Calculated properties

half-Heusler SnCoTa (F-43m, cubic) by PET-OMat-S (machine-learned potential) → arithmetic mean of the Voigt and Reuss shear moduli 78.95 GPa, polycrystalline Young's modulus (Hill) 204.5 GPa, C11 302.6 GPa, C12 97.97 GPa, C44 66.33 GPa, Poisson's ratio (Voigt–Reuss–Hill average) 0.295
SrI2 (Fm-3m, cubic) by PET-OMAD-S (machine-learned potential) → arithmetic mean of the Voigt and Reuss shear moduli 8.06 GPa, polycrystalline Young's modulus (Hill) 21.59 GPa, C11 51.02 GPa, C12 8.12 GPa, C44 3.59 GPa, Poisson's ratio (Voigt–Reuss–Hill average) 0.340
AlGa3P4 (P3m1, trigonal) by PET-OMAD-S (machine-learned potential) → arithmetic mean of the Voigt and Reuss shear moduli 43.44 GPa, polycrystalline Young's modulus (Hill) 110.0 GPa, C11 141.2 GPa, C12 54.61 GPa, C13 36.90 GPa, C33 165.1 GPa
NaK3H4 (Pm-3m, cubic) by DFT (PBEsol) → arithmetic mean of the Voigt and Reuss shear moduli 12.37 GPa, polycrystalline Young's modulus (Hill) 29.68 GPa, ω_max(Γ) of the simulation cell 712.1 1/cm, Poisson's ratio (Voigt–Reuss–Hill average) 0.200, isotropic aggregate VP 4.713 km/s, S-wave velocity of the polycrystalline material 2.887 km/s
wurtzite AlN (P63mc, hexagonal), -1% biaxial strain in the (0001) plane by DFT (PBEsol) → arithmetic mean of the Voigt and Reuss shear moduli 121.3 GPa, polycrystalline Young's modulus (Hill) 305.9 GPa, C11 398.2 GPa, C12 150.3 GPa, C13 108.9 GPa; vs experiment: unstrained AlN (P63mc): shear modulus 131 GPa, Young's modulus 345 GPa (298 K), C13 99 GPa; unstrained AlN (wurtzite, P63mc): C11 410 GPa (300 K), C12 149 GPa (298 K)
TiHf3C4 (Pm-3m, cubic) by PET-OMAD-S (machine-learned potential) → arithmetic mean of the Voigt and Reuss shear moduli 158.2 GPa, polycrystalline Young's modulus (Hill) 387.5 GPa, ω_max(Γ) of the simulation cell 592.6 1/cm, TiC–HfC mixing energy (Fm-3m endmembers as reference) 44.54 meV/atom, Poisson's ratio (Voigt–Reuss–Hill average) 0.225, isotropic aggregate VP 6.318 km/s
antiperovskite Sc3InC (Pm-3m) by PET-OMAD-S (machine-learned potential) → arithmetic mean of the Voigt and Reuss shear moduli 80.35 GPa, polycrystalline Young's modulus (Hill) 189.9 GPa, C11 212.2 GPa, C12 43.02 GPa, C44 77.66 GPa, Poisson's ratio (Voigt–Reuss–Hill average) 0.182
rock-salt SrTe (Fm-3m) by DFT-LDA → arithmetic mean of the Voigt and Reuss shear moduli 23.50 GPa, polycrystalline Young's modulus (Hill) 58.75 GPa, C11 96.35 GPa, C12 10.56 GPa, C44 15.34 GPa, Poisson's ratio (Voigt–Reuss–Hill average) 0.250
Sc2InN3 (I4/mmm) by DFT (PBEsol) → arithmetic mean of the Voigt and Reuss shear moduli 132.4 GPa, polycrystalline Young's modulus (Hill) 325.3 GPa, C11 400.9 GPa, C12 84.38 GPa, C13 122.9 GPa
Cr (Im-3m, cubic) by PET-OMAD-S (machine-learned potential) → arithmetic mean of the Voigt and Reuss shear moduli 92.89 GPa, polycrystalline Young's modulus (Hill) 247.6 GPa, C11 429.6 GPa, C12 155.4 GPa, C44 71.24 GPa, Poisson's ratio (Voigt–Reuss–Hill average) 0.333; vs experiment: shear modulus 120 GPa (bcc), Young's modulus 290 GPa (wire), C11 350 GPa (single crystal, 293 K), C12 67.8 GPa (bcc, single crystal, 298 K, adiabatic), C44 99 GPa (bcc, 298 K), Poisson's ratio 0.21 (polycrystal, 295 K)
half-Heusler LuNiSb (F-43m) by PET-OMAD-S (machine-learned potential) → arithmetic mean of the Voigt and Reuss shear moduli 54.22 GPa, polycrystalline Young's modulus (Hill) 139.2 GPa, C11 205.4 GPa, C12 57.98 GPa, C44 44.07 GPa, Poisson's ratio (Voigt–Reuss–Hill average) 0.283
HInO2 (Pmn21, orthorhombic) by DFT (PBEsol) → arithmetic mean of the Voigt and Reuss shear moduli 66.80 GPa, polycrystalline Young's modulus (Hill) 172.4 GPa, Poisson's ratio (Voigt–Reuss–Hill average) 0.291, isotropic aggregate VP 6.027 km/s, S-wave velocity of the polycrystalline material 3.274 km/s
In4As3N (P-43m) by PET-OMAD-S (machine-learned potential) → arithmetic mean of the Voigt and Reuss shear moduli 29.31 GPa, polycrystalline Young's modulus (Hill) 76.72 GPa, ω_max(Γ) of the simulation cell 415.2 1/cm, InAs–InN mixing energy (F-43m endmembers as reference) 109.3 meV/atom, Poisson's ratio (Voigt–Reuss–Hill average) 0.309, calculated Vickers hardness (empirical relation) 4.425 GPa
MgSr3O4 (Pm-3m, cubic) by SevenNet-l3i5+D3(BJ) (machine-learned potential) → arithmetic mean of the Voigt and Reuss shear moduli 60.94 GPa, polycrystalline Young's modulus (Hill) 150.2 GPa, Poisson's ratio (Voigt–Reuss–Hill average) 0.232, isotropic aggregate VP 6.119 km/s, S-wave velocity of the polycrystalline material 3.613 km/s, elastic Debye temperature θD 476.8 K
InAlSb2 (P-4m2) by PET-OMAD-S (machine-learned potential) → arithmetic mean of the Voigt and Reuss shear moduli 24.06 GPa, polycrystalline Young's modulus (Hill) 61.53 GPa, C11 84.74 GPa, C12 18.78 GPa, C13 35.88 GPa, C33 66.95 GPa
CsCl-type SiOs by PET-MAD-S 1.6 (machine-learned potential) → arithmetic mean of the Voigt and Reuss shear moduli 140.2 GPa, polycrystalline Young's modulus (Hill) 356.2 GPa, C11 440.8 GPa, C12 167.3 GPa, C44 142.6 GPa, Poisson's ratio (Voigt–Reuss–Hill average) 0.270
cristobalite-type BPO4 by DFT (PBEsol) → arithmetic mean of the Voigt and Reuss shear moduli 59.33 GPa, polycrystalline Young's modulus (Hill) 131.6 GPa, C11 144.6 GPa, C12 -38.76 GPa, C13 42.91 GPa
YInSc2N4 (R-3m, rhombohedral) by DFT (PBEsol) → arithmetic mean of the Voigt and Reuss shear moduli 120.0 GPa, polycrystalline Young's modulus (Hill) 297.7 GPa, C11 370.8 GPa, C12 109.0 GPa, C13 98.62 GPa
KSnAs (P63mc) by PET-OMAD-S (machine-learned potential) → arithmetic mean of the Voigt and Reuss shear moduli 15.34 GPa, polycrystalline Young's modulus (Hill) 38.60 GPa, C11 50.52 GPa, C12 18.22 GPa, C13 16.73 GPa, C33 37.51 GPa
B2 AlRu (Pm-3m, cubic) by PET-OMAD-S (machine-learned potential) → arithmetic mean of the Voigt and Reuss shear moduli 98.94 GPa, polycrystalline Young's modulus (Hill) 255.6 GPa, C11 299.7 GPa, C12 157.2 GPa, C44 123.2 GPa, Poisson's ratio (Voigt–Reuss–Hill average) 0.292; vs experiment: shear modulus 106 GPa (polycrystal, experimental column of Table 8), Young's modulus 271 GPa (polycrystal, experimental column of Table 8), Poisson's ratio 0.28 (polycrystal, experimental column of Table 8)
PbMg8Si3 (Pm-3m, cubic) by DFT (PBEsol) → arithmetic mean of the Voigt and Reuss shear moduli 37.79 GPa, polycrystalline Young's modulus (Hill) 91.24 GPa, ω_max(Γ) of the simulation cell 325.7 1/cm, Mg2Pb–Mg2Si mixing energy (Fm-3m endmembers as reference) 18.58 meV/atom, Poisson's ratio (Voigt–Reuss–Hill average) 0.207, isotropic aggregate VP 5.830 km/s
Al2RuCo (P4/mmm, tetragonal), 1 + 1 superlattice by DFT (PBEsol) → arithmetic mean of the Voigt and Reuss shear moduli 117.7 GPa, polycrystalline Young's modulus (Hill) 295.9 GPa, intraband plasma frequency ωp (isotropic average) 5.191 eV, intraband plasma frequency ωp (E ∥ ab) 5.371 eV, ħω_p,c 4.811 eV, orientationally averaged ρλ figure of merit 9.700 10⁻¹⁶ Ω m²
LuLaO3 (P-6m2, hexagonal) by PET-OMat-S (machine-learned potential) → arithmetic mean of the Voigt and Reuss shear moduli 32.16 GPa, polycrystalline Young's modulus (Hill) 87.45 GPa, C11 138.8 GPa, C12 92.91 GPa, C13 45.18 GPa, C33 313.4 GPa
Zr2HfCN2 (P3m1, trigonal) by PET-OMAD-S (machine-learned potential) → arithmetic mean of the Voigt and Reuss shear moduli 147.9 GPa, polycrystalline Young's modulus (Hill) 366.3 GPa, C11 422.6 GPa, C12 126.6 GPa, C13 153.7 GPa, C33 387.2 GPa